Benchmark for Al8C3N4 (R-3m)

Lattice constant c. In the lab it is 55.08 Å (21R) and 55.07 Å (diffraction). Calculations give 55.36 Å with DFT-r2SCAN and 55.46 Å with DFT-PBEsol.

Lattice constant a. Measurements give 3.211 Å. Calculations give 3.213 Å with DFT-r2SCAN and 3.216 Å with DFT-PBEsol.

Density. In the lab it is 3.05 g/cm³. Calculations give 3.087 g/cm³ with DFT-PBEsol, 3.1 g/cm³ with DFT-r2SCAN, 3.11 g/cm³ with r2SCAN+rVV10, 3.11 g/cm³ with DFT-HSE06 and 3.04 g/cm³ with DFT-PBE.

Volume. In the lab it is 10.93 Å³/atom (diffraction). Calculations give 10.96 Å³/atom with r2SCAN+rVV10, 11 Å³/atom with DFT-r2SCAN, 11.04 Å³/atom with DFT-PBEsol, 11.22 Å³/atom with DFT-PBE, 10.97 Å³/atom with DFT-HSE06 and 11.36 Å³/atom with MACE-MPA-0 (machine-learned potential).